| Formula | Symmetry | Case | Functional | Mean atomic volume [Å3/atom] | measured |
|---|---|---|---|---|---|
| MnCrO4 | I41md | - | r2SCAN+U | 9.4 | MnCrO4 (Cmcm): volume = 12.84 Å³/atom (298 K, diffraction) |
| Zr3Rh2PtSn3 | Imm2 | - | r²SCAN | 21.4 | - |
| ZrW14Al | Pm-3m | ISPIN = 1 | PBE | 16.3 | - |
| KAgCrF6 | P2/m | - | r2SCAN+U | 15.5 | - |